compound  symmetry  system  method  result  experiment
Hf2TaSe6  R-3  -  OFR2  density of states within about 0.2 eV of the Fermi level 0.420 states/eV per atom  -
Ti6GeSb  Pm-3  -  DFT-HSE06  theoretical band gap 0.00 eV  -
Pb3GeSe4  I4/mmm  -  MACE-MPA-0 (machine-learned potential)  elastic constant C44 13.76 GPa; Poisson's ratio (Hill average) 0.291; longitudinal speed of sound in a polycrystal 3.252 km/s; transverse speed of sound in a polycrystal 1.765 km/s; elastic Debye temperature 192.0 K  -
NpCo2  Fd-3m  +2.25% biaxial strain in the (001) plane  DFT (LDA)  volume 12.8 Å³/atom  unstrained NpCo2 (Fd-3m): volume 14.56 Å³/atom (diffraction)